Simulation summary

| Formula | Symmetry | Case | Theory | Remark | Highest zone-center phonon [cm-1] | expt. |
|---|---|---|---|---|---|---|
| RbSr2O6At | R-3, No. 148 | - | r2SCAN+D3(BJ)-ATM | without LO-TO splitting | 663 | - |
| Hf2Ta2C3N | Pmmm, No. 47 | - | DFT (PBEsol) | without LO-TO splitting | 712 | - |
| Ba2AgSbO6 | I4/m, No. 87 | - | DFT (r2SCAN) | without LO-TO splitting | 679 | - |
| InBNP | R3m | at 10 GPa | PET-OMAD-S (machine-learned potential) | without LO-TO splitting | 979 | - |
| AuNiIn | F-43m | - | PET-OMat-S (machine-learned potential) | without LO-TO splitting | 157 | - |
| PbGeSi2O8 | Immm | - | PET-OMat-S (machine-learned potential) | without LO-TO splitting | 818 | - |
| KBa2TaO5 | Immm | - | DFT (PBEsol) | without LO-TO splitting | 674 | - |
| MgIr2Sn2 | P-3m1, No. 164 | ε_biax = +1.5% in the (11-20) plane | PET-OMat-S (machine-learned potential) | without LO-TO splitting | 286 | - |
| Pd2Ga3 | P-3m1, No. 164 | with the lattice vectors of Pd2Al3 | MACE-MPA-0 (machine-learned potential) | without LO-TO splitting | 223 | - |
| PNO2F6 | Cmmm, No. 65 | P = 1.5 GPa | SevenNet-0+D3(BJ) (machine-learned potential) | without LO-TO splitting | 2459 | - |
| ordered Ga0.6Al0.4P0.2As0.8 | R3m, No. 160 | - | PET-OMat-S+D3(BJ) (machine-learned potential) | without LO-TO splitting | 381 | - |
| MoRh | P4/mmm, No. 123 | - | hybrid DFT (HSE06) | without LO-TO splitting | 195 | - |
| PdTeSe | P21/c, No. 14 | - | rVV10 | without LO-TO splitting | 186 | - |
| TaNbRu3Co3 | P4mm | - | SevenNet-0 (machine-learned potential) | without LO-TO splitting | 203 | - |
| TaPt8 | I4/mmm, No. 139 | - | SevenNet-0 (machine-learned potential) | without LO-TO splitting | 146 | - |
| ordered Sn1.5Si1.5Pb | Amm2, No. 38 | P = 1 GPa | MACE-MPA-0 (machine-learned potential) | without LO-TO splitting | 328 | - |
| zinc-blende mercury selenide | - | ε_biax = -2% in the (110) plane | DFT (PBEsol) | without LO-TO splitting | 131 | unstrained HgSe (F-43m): highest zone-centre phonon = 133 cm⁻¹ (90 K, Raman scattering) |
| BaAsPN4 | Cc, No. 9 | - | DFT (PBEsol) | without LO-TO splitting | 991 | - |
| SrPt2Au3 | P6/mmm, No. 191 | - | hybrid DFT (HSE06) | without LO-TO splitting | 190 | - |
| Ti3NiPd2Ge3 | Amm2 | +1.5% uniaxial strain along [100] | DFT (r2SCAN) | without LO-TO splitting | 280 | - |
| HgI2 | Cmc21 | at 1 GPa | PBEsol+D3(BJ) | doubtful; without LO-TO splitting | 141 | HgI2 (red, P42/nmc) at ambient pressure: highest zone-centre phonon = 144 cm⁻¹ (single crystal, B1g mode; some weaker modes not observed, Raman) |
| palladium monogermanide | P213, No. 198 | P = 5 GPa | DFT (PBEsol) | without LO-TO splitting | 199 | - |
| ScAgCuGa | F-43m, No. 216 | - | DFT (r2SCAN) | without LO-TO splitting | 235 | - |
| TiVI6 | P-31m, No. 162 | - | rVV10 | not the ground state; without LO-TO splitting | 216 | - |